First-principles data

Task: estimate the r2SCAN+rVV10 result for the (01-15) surface plane of rhombohedral InTeS2 (space group R-3m).
Answer: surface energy σ 0.2 J/m²

Task: estimate the r2SCAN result for MnFe4Al3 (space group P4/mmm).
Answer: enthalpy of formation -0.2 eV/atom

Task: estimate the r2SCAN result for orthorhombic MgAg7Zn4 (space group Cmmm).
Answer: mass density 8.89 g/cc, formation energy with respect to competing phases 20 meV per atom, atomisation energy per atom 2.36 eV/atom and DOS at E_F 0.24 per eV per atom

Task: estimate the r2SCAN result for rhombohedral La4Ir2Cl (space group R-3m).
Answer: rigidity modulus 15 GPa and modulus of elasticity 39 GPa

Task: estimate the r2SCAN+rVV10 result for hexagonal BaGeSi3O9 (space group P-6c2).
Answer: theoretical E_g 4.8 eV

Experimentally, Y2O3 (Ia-3) has a volume of 14.89 Å³/atom (diffraction).
Q: What does r2SCAN give for rhombohedral yttria (space group R-3)?
A: The mean atomic volume is 15 A^3/atom.

Q: What does the RPA on formation and cohesion (on r2SCAN's orbitals) give for orthorhombic Fe3Co5 (space group Cmmm)?
A: The cohesive energy E_coh from ACFDT-RPA is 4.28 eV/atom.

Task: estimate the r2SCAN+rVV10 result for interstitial Cu in Cd4SeS3 (space group Pmn21).
Answer: relaxation volume of one Cu interstitial 15.9 Å³ and change in total magnetization of the cell upon insertion of one Cu atom 0.00 Bohr magnetons